* AgTi2 [I4/mmm, tetragonal], at 3 GPa: DFT-PBEsol V/N 16.2 Å3/atom
* ordered Sn0.5Si0.5O2 [P2, monoclinic]: MACE-MPA-0 (machine-learned potential) V/N 17.8 Å3/atom
* Al2NiRu [P4mm, tetragonal]: DFT-PBE V/N 12.9 Å3/atom
* CuSn2 [I4/mmm, tetragonal]: RPBE V/N 23.0 Å3/atom
* Ge2MgMnN4 [Cm, monoclinic]: DFT-PBEsol V/N 13.1 Å3/atom
* CrNiO4 [Cmcm, orthorhombic], -0.5% uniaxial strain along [100]: CHGNet 0.3.0 (machine-learned potential) V/N 12.1 Å3/atom; vs measured: unstrained CrNiO4 (Cmcm): volume 11.51 Å³/atom (diffraction)
* Al2Ni3Pt3 [Pmmm, orthorhombic], +2.4% biaxial strain in the (001) plane: DFT-PBE V/N 13.5 Å3/atom
* rutile O2Sn [P4_2/mnm, tetragonal], at 6 GPa: DFT-PBE V/N 12.2 Å3/atom; vs measured: O2Sn (P42/mnm) at ambient pressure: volume 11.92 Å³/atom (diffraction)